DFT results

With r2SCAN meta-GGA, we obtain for FeNi2B in Pnma a volume per atom of 9.5 Å³ per atom.
With r²SCAN+U, we obtain for CrO4Sc in Cmmm, #65 a volume per atom of 10.6 Å³ per atom.
Calculations on angelellite (As2Fe4O11) in P-1, #2 with r²SCAN+U yield a volume per atom of 11.2 Å³ per atom. In experiments on it, the volume is 11.08 Å³/atom (diffraction).
Calculations on MgGeTeO6 in P-31c with r2SCAN meta-GGA yield a volume per atom of 10.8 Å³ per atom.